We ran PBE on ZnCs₃Br₅ (I4/mcm) and found that its atomic volume is 42.0 Å3/atom.

We ran HSE06 on Pb₂K₂Se₃ (I2₁3) and found that its calculated direct gap Eg^dir is 1.84 eV.

When β-TiCl₃ is calculated with a study of an altermagnet's splitting in HSE06 (with r2SCAN+U+rVV10's k-mesh correction), the HSE06 mean altermagnetic band splitting is 0.006 eV.

When AlAsO4 (P3121) is measured, the volume is 13.68 Å³/atom (diffraction). When AlAsO₄ (Pnc2) is calculated with r²SCAN, the atomic volume is 8.8 Å3/atom.

When IrOsYB₂ (F222) is calculated with PBE, the B0 is 197 GPa.

When Li5CuN2 (Immm) is calculated with r²SCAN, the mass per unit volume is 2.45 g cm⁻³, the energy above the convex hull of competing phases is -18 meV atom⁻¹ and the atomisation energy per atom is 3.10 eV/atom.

When Ti₂MnCl₆ (P3̄1m) is calculated with r2SCANh, the net spin moment is 0.11 μ_B/atom.

When Na₂SiBr₆ (Fm3̄m) is calculated with optB86b-vdW, the atomic volume is 28.0 Å3/atom.